ωB97M-V//r2SCAN+rVV10 run on Si0.5Ge0.5(100) (2×1) reconstruction with one H on each atom of the dimers, etch step (*Ge)(*GeH)(*Si)SiH + H2O(g) → (*Ge)(*GeH)(*Si)Si(OH) + H2(g) (H2O replacing H), at a site where one Si atom starts bonded to H at 1.49, Si at 2.36, Ge at 2.40, Ge at 2.45 Å, 1.22 nm² cell (remark: r2SCAN+rVV10 missed its lab check on barriers; one random arrangement of the alloy) finished: activation barrier (from the adsorbed state) = 1.79 eV, transition-state energy (relative to the separated reactants) = 1.52 eV, reverse barrier (from the adsorbed products) = 2.17 eV, overall barrier (largest rise from any state to a later one, desorption included) = 1.79 eV
r2SCAN+rVV10 run on bare Ru(0001), reaction HfCp(NMe2)3 → Hf(C5H5)(NMe2)2* + NMe2* (HfCp(NMe2)3 = (cyclopentadienyl)tris(dimethylamido)hafnium) at a full inhibitor layer of butanal (bound by butanal → C4H7O* + ½ H2; 3.8 per nm²), 1.57 nm² cell (remark: not checked against measurements; an unconfirmed saddle) finished: transition-state energy (relative to the separated reactants) = 1.62 eV, activation barrier (from the adsorbed state) = 2.39 eV, shift of the transition-state energy by the inhibitor (inhibited less uninhibited surface, each at its best site) = 4.11 eV
r2SCAN + T-matrix and Boltzmann transport run on rhombohedral GaInZnO4 (R3m), yttrium incorporated on the indium sublattice (YIn), ordered model, neutral, averaged over directions (remark: this method missed its lab check; the real, disordered material conducts heat much less well) finished: threshold defect concentration (lowering the lattice thermal conductivity at 300 K by 10%) = 5.1e+20 cm⁻³
scalar-relativistic r2SCAN run on P–Hg pair (neutral atoms, isolated), lowest electronic state found, spin-unrestricted finished: expectation value of S² (2 Å apart) = 0.76, expectation value of S² (2.2 Å apart) = 3.76, expectation value of S² (2.4 Å apart) = 3.76, expectation value of S² (2.6 Å apart) = 3.76
r2SCAN on r2SCAN+rVV10 geometries run on a free-standing (111) film of 5 cation layers cut from cubic (Fm-3m) HfO2, with 4 H2O taken up on each face per 44 Å² cell (remark: not checked against measurements; the film left that phase as it relaxed, and what it became depends on the search; some molecules are loosely bound and turn easily; sensitive to the arrangement of H) finished: magnitude of the difference between its faces' vacuum levels = 0.06 eV
r²SCAN run on O vacancy in amorphous In–Ga–Zn–O with a cation ratio In:Ga:Zn of 5:1:6, mean over samples (remark: a learned potential made the glass; not checked against measurements; the RPA puts such levels lower in energy; some of its traps are shallow in r2SCAN, and may ionise in a larger cell) finished: transition level below conduction band (+2/0, between each charge's most stable site) = -0.55 eV
r²SCAN run on cubic WN (Pm-3m) finished: bulk modulus = 371 GPa; vs observed: WN (P-6m2): bulk modulus = 342 GPa (powder, hydrostatic volume compression)
r2SCAN+rVV10 run on polar orthorhombic (Pca21) HfO2 with Y on 3.12% of the cation sites and Ta on 3.12% of the cation sites, stress-free, one quasi-random Hf30YTaO64 cell, uniform polarization reversal with the polar and spacer layers swapping roles (remark: not checked against measurements; another path to the same state is lower) finished: switching barrier = 85.9 meV per formula unit
LAK ΔSCF on r2SCAN geometries run on amorphous In-Ga-Zn-O (In:Ga:Zn = 1:1:4), Ga atom (with a share of the trapped electrons; neighbours O at 1.81, 1.87 and 1.88 Å; nearest metal Ga at 2.71 Å; 1.64 Å from the defect) at an O vacancy (charge 0; the missing O was bonded to 2 Ga and 1 Zn; nearest metals Ga at 1.4 Å, Ga at 1.6 Å, Zn at 1.7 Å, Ga at 3.1 Å and Ga at 3.5 Å) (remark: not checked against measurements; a learned potential made the glass) finished: core-level Ga 2p binding-energy shift (relative to its element's mean in the defect-free film) = -0.23 eV
PBEsol ΔSCF on r2SCAN+rVV10 geometries run on hydroxylated α-Al2O3(0001), with 15.3 bridging OH per nm², C atom (in C2H5Zn; bonded to 3 H and C) of the adsorbed product of the step O-H* + ZnEt2 → O-ZnEt* + C2H6, coverage 0.73 per nm² (remark: not checked against measurements; the product may have lower forms) finished: core-level C 1s binding-energy shift (relative to C bonded to 3 H and C in gaseous ZnEt2) = -1.42 eV
optB88-vdW//rev-vdW-DF2 run on the reaction Mo(NH2)F4* + H* → Mo(NH2)F3* + HF* on Mo/N-terminated β-Mo2N(001) (remark: this method puts whole depositions too far uphill) finished: reaction energy (each species adsorbed separately) = 1.15 eV
harmonic transition-state theory on RPBE//rev-vdW-DF2 run on elementary step *Al(CH3)3Cl + *WOCl3 → *Al(CH3)2Cl + *WO(CH3)Cl3 on the W(110) surface (remark: the barrier may be far too high, as the path may not begin at the reactant's lowest pose; only an estimate, as no saddle converged; further bonds break past the saddle) finished: log10 of the backward rate constant in s⁻¹ (300 °C, per site at unit coverages) = -4.0
r2SCAN+rVV10 run on hydrogen-terminated silicon (111) with one Si-H bond per top-layer atom, etch step (*Si)3SiH + CF3(g) → (*Si)3Si• + CHF3(g) (CF3• taking H), 1.15 nm² cell finished: change in the cell's outward dipole (after the step, with any gaseous product gone, from the surface before the step) = -0.01 e Å
transition-state theory on optB88-vdW//r2SCAN+rVV10 run on a-SiO2 with a surface OH coverage of 4.1 per nm², reaction [C6H4N3]* + Mo(CO)6 → [C6H4N3]Mo(CO)5* + CO at a full inhibitor layer of benzotriazole (bound by benzotriazole + OH* → C6H4N3* + H2O; 2.1 per nm²), less one molecule per cell,, 1.45 nm² cell, gas at 10 Pa (remark: not checked against measurements; from a constrained structure, not a true saddle; one patch of a glass that a learned potential made; the reference layer relaxed to a lower form; the slab has a lower form; with estimated vibrations) finished: log10 of the rate constant of the reaction from the adsorbed state in s⁻¹ (250 °C) = -0.9
scalar-relativistic r2SCAN run on an isolated pair of neutral Co and Nb atoms, lowest electronic state found, the interaction energy over the bare nuclei's repulsion (remark: not checked against measurements) finished: screening function (0.6 Å apart) = 0.0370, screening function (0.7 Å apart) = 0.0233, screening function (0.8 Å apart) = 0.0147
r2SCAN ΔSCF on r2SCAN+rVV10 geometries run on gaseous tantalum pentachloride (TaCl5), Cl atom (bonded to Ta; Cl-Ta 2.32 Å; one of 2 alike), isolated molecule (remark: its lab check passed, but lacked some of these elements) finished: core-level Cl 2p3/2 binding energy (from the vacuum level, calibrated to one measured line) = 205.54 eV, core-level Cl 2p3/2 binding-energy shift (relative to Cl bonded to H in gaseous HCl) = -1.85 eV, initial-state part of the Cl 2p3/2 shift (relative to Cl bonded to H in gaseous HCl) = -0.03 eV, final-state (screening) part of the Cl 2p3/2 shift (relative to Cl bonded to H in gaseous HCl) = -1.82 eV